DFT results

* HfTa3Al2C2 (P3m1): r²SCAN mean atomic volume 15 Å3/atom
* rock-salt PbSe (Fm-3m), -0.8% biaxial strain in the (001) plane: PBEsol mean atomic volume 28 Å3/atom [experimental value: unstrained PbSe (Fm-3m): volume = 28.45 Å³/atom (120 K, diffraction)]
* zinc-blende GaAs (F-43m), +1.2% uniaxial strain along [110]: GFN1-xTB (tight binding) mean atomic volume 24 Å3/atom [experimental value: unstrained GaAs (F-43m): volume = 22.59 Å³/atom (diffraction)]
* MgCNi3 (Pm-3m): revPBE mean atomic volume 11 Å3/atom
* TaNb (Pm-3m): PBEsol mean atomic volume 18 Å3/atom
* YAl2Si2 (P-3m1): r²SCAN mean atomic volume 20 Å3/atom [experimental value: volume = 20.06 Å³/atom (diffraction)]
* HfTi3N2 (Amm2): PBE mean atomic volume 13 Å3/atom
* zincblende indium nitride: LDA mean atomic volume 15 Å3/atom [experimental value: InN (P63mc): volume = 15.39 Å³/atom (diffraction)]
* Nb3Ir (Pm-3n): r²SCAN mean atomic volume 17 Å3/atom [experimental value: volume = 16.89 Å³/atom (diffraction)]
* TiIrAl (I4mm): MACE-MPA-0 (machine-learned potential) mean atomic volume 15 Å3/atom
* anti-CdCl2-type Cs2O (R-3m), at 4.5 GPa: PBEsol mean atomic volume 27 Å3/atom [experimental value: Cs2O (R-3m) at ambient pressure: volume = 33.10 Å³/atom (diffraction)]
* D022 tantalum trialuminide (I4/mmm), ε_biax = -1.2% in the (110) plane: PBEsol mean atomic volume 15 Å3/atom [experimental value: unstrained TaAl3 (I4/mmm): volume = 15.75 Å³/atom (293 K, diffraction)]
* MgZnSSe (P3m1), at a pressure of 3 GPa: PET-MAD-S 1.6+D3(BJ) (machine-learned potential) mean atomic volume 21 Å3/atom
* TiWCo6 (P-6m2): SevenNet-l3i5 (machine-learned potential) mean atomic volume 12 Å3/atom
* CdCl2-type cadmium bromide (R-3m), ε_biax = +1.2% in the (0001) plane: PET-OMat-S+D3(BJ) (machine-learned potential) mean atomic volume 30 Å3/atom
* YPtSb (F-43m), at 2 GPa: rSCAN mean atomic volume 23 Å3/atom [experimental value: YPtSb (F-43m) at ambient pressure: volume = 23.05 Å³/atom (diffraction)]
* cubic aluminum phosphide, at a pressure of 6 GPa: PBEsol+D3 mean atomic volume 19 Å3/atom
* K2Te (Fm-3m), at 4.5 GPa: PET-OMat-S (machine-learned potential) mean atomic volume 38 Å3/atom [experimental value: K2Te (Fm-3m) at ambient pressure: volume = 45.15 Å³/atom (diffraction)]
* KAs4O6Br (P6/mmm): MS2 mean atomic volume 18 Å3/atom [experimental value: volume = 17.86 Å³/atom (diffraction)]
* Mo3Ag (Pm-3m): r²SCAN mean atomic volume 16 Å3/atom
* ScAu2Mg (Fm-3m): PET-OMAD-S (machine-learned potential) mean atomic volume 18 Å3/atom
* B3 beryllium telluride, at a pressure of 4 GPa: LDA mean atomic volume 20 Å3/atom
* hexagonal lithium antimonide: RPBE mean atomic volume 21 Å3/atom [experimental value: volume = 19.88 Å³/atom (diffraction)]
* cubic SrF2 (Fm-3m), at 5 GPa: PBE mean atomic volume 16 Å3/atom [experimental value: SrF2 (Fm-3m) at ambient pressure: volume = 15.54 Å³/atom (diffraction)]